Simulation summary

When ordered Ge0.5Si2.5N4 [Pm] (uniaxially strained by +2% along [100]) is calculated with DFT-PBE, the volume per atom is 11.0 Å^3/atom.

We ran DFT-PBEsol on Al3NP2 [P3m1] and found that its volume per atom is 16.8 Å^3/atom.

When cubic perovskite BaTiO3 (uniaxially strained by +1% along [110]) is calculated with PW91+U, the volume per atom is 13.4 Å^3/atom. Experimentally, unstrained BaTiO3 (Pm-3m) has a volume of 12.86 Å³/atom (diffraction).

When Li4AuCuSb2 [R3m] is calculated with PET-OMat-S (machine-learned potential), the volume per atom is 17.0 Å^3/atom.